Computed values

monoclinic Cs<sub>2</sub>SnPbCl<sub>3</sub>Br<sub>3</sub> (Pm) / GGA-PBE / volume: 38 Å³ per atom
cubic V<sub>4</sub>ON<sub>3</sub> (Pm-3m) / r²SCAN / volume: 9 Å³ per atom
monoclinic SrLaSi<sub>4</sub> (P2/c) / MACE-MPA-0 (machine-learned potential) / volume: 22 Å³ per atom
orthorhombic LaRhO<sub>3</sub> (Pnma) / r²SCAN / volume: 13 Å³ per atom [experiment: volume 12.43 Å³/atom (294 K, diffraction)]
L12 AuCu3 (Pm-3m) / LDA / volume: 12 Å³ per atom [experiment: volume 13.08 Å³/atom (diffraction)]
AlSb / MACE-MPA-0 (machine-learned potential) / volume: 30 Å³ per atom [experiment: volume 28.86 Å³/atom (diffraction)]
tetragonal W<sub>4</sub>Ag (I4/mmm) / MACE-MPA-0 (machine-learned potential) / volume: 16 Å³ per atom
tetragonal SrAl<sub>4</sub> (I4/mmm) / MACE-MPA-0 (machine-learned potential) / volume: 22 Å³ per atom
monoclinic ZrSnSi<sub>2</sub>O<sub>8</sub> (Cm) / rigid-ion Morse (force field) / volume: 24 Å³ per atom
orthorhombic Cd<sub>3</sub>SeTe<sub>2</sub> (Imm2) / GGA-PBE / volume: 34 Å³ per atom
tetragonal Fe<sub>2</sub>CoNi (P4/mmm) / GGA-PBE / volume: 11 Å³ per atom
cubic InGa<sub>3</sub>Sb<sub>4</sub> (P-43m) / PET-MAD-S 1.6 (machine-learned potential) / volume: 30 Å³ per atom
rhombohedral Ga<sub>2</sub>NAs (R3m) / GGA-PBEsol / volume: 17 Å³ per atom
monoclinic Si<sub>2</sub>GeO<sub>6</sub> (C2) / MACE-MPA-0 (machine-learned potential) / volume: 14 Å³ per atom
CsYCdN2 (P222) / optB88-vdW / volume: 26 Å³ per atom
orthorhombic HfZrTi<sub>2</sub>O<sub>8</sub> (C222) / MACE-MPA-0 (machine-learned potential) / volume: 13 Å³ per atom